DFT results

formula & space group & case & functional & remark & computed band-gap energy [eV] & measured \\
\hline
C$_{14}$N$_2$H$_6$SeS & P1 & at 4.5 GPa & r2SCAN+D3(BJ) & - & 1.48 & - \\
Cd$_4$Se$_3$Te & R3m & - & DFT-HSE06 & - & 0.92 & - \\
MoW3Se7Te & P3m1 & - & GFN1-xTB (tight binding) & - & 0.74 & - \\
NbRu5CoAl5 & I-4m2 & - & DFT-r2SCAN & - & 0.00 & - \\
CaFeOTe & P2$_1$/m & -2% equibiaxial strain in (001) & B3PW91 & - & 2.82 & - \\
Y$_6$WO$_{12}$ & R$\bar{3}$ & at 12 GPa & mBJ & - & 3.90 & - \\
rhombohedral graphite (C) & R$\bar{3}$m & uniaxial strain ∥ [11$\bar{2}$0]: +1.5% & optB88-vdW & - & 0.00 & unstrained C (phase not stated): band gap = 5.5 eV (293 K, insulating carbon) \\
W$_4$Ir$_2$PtAg & Pmm2 & -1% equibiaxial strain in (001) & DFT-r2SCAN & - & 0.00 & - \\
V6WFe & Amm2 & +0.5% biaxial strain in the (001) plane & AM05 & - & 0.00 & - \\
ScTiP$_2$ & R$\bar{3}$m & - & DFT-HSE06 & - & 0.00 & - \\
Rh$_{10}$SnGe$_5$ & Pm & +3% equibiaxial strain in (001) & DFT-HSE06 & - & 0.00 & - \\
BaLaPd2As2 & P-3m1 & - & PBEsol+SOC & - & 0.00 & - \\
rhombohedral PtHgF6 & R-3 & - & MS0 & - & 2.03 & - \\
GaAl$_3$N$_4$ & C2/m & - & DFT-HSE06 & - & 4.62 & GaAl3N4 (alloy, P63mc): band gap = 5.2 eV (film, doped, 295 K, photoluminescence) \\
Sn$_3$S$_4$Te$_2$ & P3m1 & with the lattice vectors of Mo$_3$S$_4$Te$_2$ & HSEsol & - & 0.00 & - \\
zinc-blende ZnSe & F-43m & - & DFT (LDA) & - & 1.25 & band gap = 2.67 eV (300 K, direct) \\
Zr$_2$Au$_2$C & R$\bar{3}$m & - & DFT-HSE06 & - & 0.00 & - \\
C$_{34}$H$_{20}$F$_4$O$_2$ & P$\bar{1}$ & - & HISS & - & 1.81 & - \\
Hf$_3$B$_2$ & P4/mbm & - & r2SCAN+SOC & - & 0.00 & - \\
SnGeSSe & Pm & +2.25% shear strain between [100] and [001] & HLE16 & - & 0.92 & - \\
Mn$_2$GeSn & P4/mmm & with the lattice vectors of Mn$_2$GeAl & DFT-HSE06 & - & 0.00 & - \\
TaMo$_2$W$_3$Al$_2$ & C2 & -0.5% equibiaxial strain in (001) & rev-vdW-DF2 & - & 0.00 & - \\
Ta3MnO8 & Cm & - & DFT-HSE06 & not the ground state & 0.00 & - \\
Sc$_2$Ti$_2$BiSb & Cmcm & - & SG4 & - & 0.00 & - \\
Mo3TaSe8 & P-3m1 & - & r2SCAN+rVV10 & - & 0.00 & - \\
NbTe$_4$ & P4/mcc & uniaxial strain ∥ [001]: +1.5% & DFT-PBEsol & - & 0.00 & unstrained NbTe4 (P4/mcc): band gap = 0 eV (metallic, no gap) \\
Co$_6$GaAl$_5$ & Cmmm & - & vdW-DF3-opt1 & - & 0.00 & - \\
Sc$_2$Co$_4$MgZn & Amm2 & - & DFT-PBEsol & - & 0.00 & - \\
Cd$_4$Zn$_3$S$_6$Se & R3m & - & DFT-r2SCAN & - & 1.18 & - \\
Hf$_4$ZrS$_8$Te$_2$ & C2/m & at 1.5 GPa & r2SCAN+D3(BJ) & - & 0.00 & - \\
Ag2IrBr6 & R-3 & - & HSE06+D3(BJ) & - & 0.00 & - \\
VSn3S3Se5 & Pm & - & rev-vdW-DF2 & - & 0.00 & - \\